First-principles data

compound	symmetry	case	functional	remark	ω_max(Γ) [cm⁻¹]	measured
purple plague (AuAl2)	Fm-3m, no. 225	-	r²SCAN	without LO-TO splitting	264	-
ordered NaCd0.5Zn1.5Al0.5Ga0.5S4	P1, no. 1	-	PBEsol	without LO-TO splitting	444	-
La3O7Ta	C2221, no. 20	-	r²SCAN	without LO-TO splitting	815	-
CuO4Sr2	I4/mmm, no. 139	-	r²SCAN	without LO-TO splitting	554	-
S2Sb2Se	R-3m, no. 166	ε_biax = -2.25% in the (0001) plane	r²SCAN+D3(BJ)	without LO-TO splitting	298	-
stibnite Sb2S3	Pnma	-	PET-OMat-S+D3(BJ) (machine-learned potential)	without LO-TO splitting	325	-
CuAlS2	P63/mmc	+2.4% uniaxial strain along [11-20], other dimensions held	r²SCAN+D3(BJ)-ATM	without LO-TO splitting	498	unstrained CuAlS2 (I-42d): highest zone-centre phonon = 446 cm⁻¹ (single crystal, 300 K, Raman scattering)
AgCs2Se4Ta	Fddd, no. 70	uniaxially strained by +2% along [010]	PBEsol	without LO-TO splitting	279	-